Task: estimate the SevenNet-0 (machine-learned potential) result for GaSn [#221].
Answer: energy of formation 0.0 eV/atom

Task: estimate the DFT-PBE result for Al7PAs6 [#160] (uniaxially strained by +2.4% along [0001]).
Answer: calculated smallest direct gap 1.661 eV

Q: What does DFT (LDA) give for AgBiO2 [#99]?
A: The calculated band gap is 0.0 eV.

Q: What does HSE06@PBE give for Ga2Ge2O7 [#227]?
A: The calculated band gap is 2.3 eV.

Q: What does DFT-PBEsol give for Pb8Se7Te [#12] (+2% biaxial strain parallel to (100))?
A: The energy relative to the unstrained cell is 4.723 meV/atom and the mean in-plane stress, positive in tension is 1.321 GPa.

Task: estimate the PW91 result for Na2Mg2SiSe [#25].
Answer: density of states within about 0.2 eV of the Fermi level 0.170 states/eV per atom

Task: estimate the PBE+U result for Tl2MnCrF7 [#74].
Answer: volume 17 Å³/atom

Task: estimate the MACE-MPA-0 (machine-learned potential) result for carbon dioxide (CO2) [#46] (+1% biaxial strain parallel to (010)).
Answer: energy relative to the unstrained cell 1.705 meV/atom and mean in-plane stress, positive in tension 2.798 GPa

Task: estimate the DFT-PBEsol result for B3AlP4 [#115].
Answer: volume 13 Å³/atom

Q: What does PBEsol+D3(BJ) give for silicon nitride (Si3N4) [#176] (at 20 GPa, starting from the P63/m structure)?
A: The volume is 10 Å³/atom.
When Si3N4 (P63/m) at ambient pressure is measured, the volume is 10.40 Å³/atom (295 K, diffraction).

Q: What does DFT-PBEsol give for SiGe [#194]?
A: The volume is 18 Å³/atom.

Q: What does SevenNet-l3i5 (machine-learned potential) give for CuO [P42/mmc]?
A: The bulk modulus is 140 GPa.

Task: estimate the DFT-PBE result for a sheet of GeBiInTe4 (-0.5% biaxial strain in its plane).
Answer: energy relative to the unstrained cell 0.440 meV/atom and mean in-plane stress, positive in tension -0.516 N/m

Q: What does PBE+D3(BJ) give for zirconium ditelluride (ZrTe2) [#164] (+1% biaxial strain parallel to (0001))?
A: The lattice constant a is 3.904 Å, the lattice constant c is 6.487 Å, the density is 6.718 g/cm³, the mean distance to the nearest neighbour is 2.887 Å, the shortest distance from Te to its first shell of neighbours is 2.887 Å and the longest distance from Te to its first shell of neighbours is 2.887 Å.
In the lab, unstrained ZrTe2 (P-3m1) shows a density of 6.38 g/cm³. In the lab, unstrained ZrTe2 (hexagonal, P-3m1) shows a = 3.952, c = 6.66 Å.

Q: What does DFT-PBE give for Sn2STe [#123]?
A: The energy of formation is -0.3 eV/atom.

Q: What does DFT-PBEsol give for AgSn [#187] (remark: without LO-TO splitting)?
A: The top optical phonon is 138 cm-1.

Task: estimate the HSE06@PBE result for Cd3Zn3STe5 [#8] (biaxially strained by -1.5% in the (001) plane, cell otherwise fixed).
Answer: calculated smallest direct gap 1.493 eV

Task: estimate the PET-OMAD-S (machine-learned potential) result for Ta3W2Cr3N4 [#99] (+1.2% biaxial strain parallel to (001)).
Answer: energy relative to the unstrained cell 7.077 meV/atom and mean in-plane stress, positive in tension 8.252 GPa

Q: What does DFT-PBEsol give for ZnN2O6 [#205] (-3% biaxial strain parallel to (110))?
A: The density is 3.080 g/cm³, the mean distance to the nearest neighbour is 1.349 Å, the shortest distance from N to its first shell of neighbours is 1.255 Å, the longest distance from N to its first shell of neighbours is 1.260 Å and the strain normal to the (110) plane is 3.143 %.

Q: What does PBE+U give for NaNiTaO4 [P4322]?
A: The volume is 12 Å³/atom.

Q: What does PET-MAD-S 1.6 (machine-learned potential) give for HfZr2NbN4 [Cmmm]?
A: The energy of formation is -1.8 eV/atom.

Q: What does DFT-r2SCAN give for B2 RuAl [Pm-3m]?
A: The density of states within about 0.2 eV of the Fermi level is 0.757 states/eV per atom, the mean Fermi velocity is 5.815 10⁵ m/s and the melting point is 2635 K.
Experiment gives it a melting point of 2300 K (CsCl type).

Q: What does DFT (LDA) give for In3P2As [Imm2]?
A: The energy of formation is -0.2 eV/atom.

Q: What does MACE-MPA-0 (machine-learned potential) give for Mg7Mn [#225] (remark: not the ground state; without LO-TO splitting)?
A: The top optical phonon is 253 cm-1.

Q: What does DFT-PBEsol give for titanium monofluoride (TiF) [#216] (at p = 10 GPa) (remark: doubtful: it includes the strain energy of another functional's geometry)?
A: The enthalpy relative to the P42/mmc structure is 282.4 meV/atom.

Q: What does rev-vdW-DF2 give for Sn2Ge2SeTe3 [Pm] (+1% biaxial strain in the (001) plane, other dimensions held)?
A: The energy relative to the unstrained cell is 1.272 meV/atom and the mean in-plane stress, positive in tension is 0.715 GPa.

Task: estimate the HSE06@PBE result for Ga7P4As3 [#146] (-0.5% biaxial strain parallel to (0001)).
Answer: calculated band gap 2.1 eV

Task: estimate the DFT-r2SCAN result for TiV3O8 [#10] (biaxially strained by +1% in the (001) plane, cell otherwise fixed).
Answer: mean distance to the nearest neighbour 1.919 Å, shortest distance from O to its first shell of neighbours 1.895 Å and longest distance from O to its first shell of neighbours 2.022 Å

Task: estimate the DFT-PBE result for Ga3As2Sb [#156].
Answer: volume 26 Å³/atom

Task: estimate the DFT (LDA) result for SnSi3O8 [#5].
Answer: hole mass (harmonic mean over directions) 3.284 m_e

Q: What does DFT (LDA) give for GeSi2O6 [C2] (+3.6% biaxial strain in the (010) plane)?
A: The calculated band gap is 4.5 eV.

Q: What does DFT-r2SCAN give for Sr2Fe2GeO7 [#4]?
A: The largest spin moment on one atom is 3.980 μB.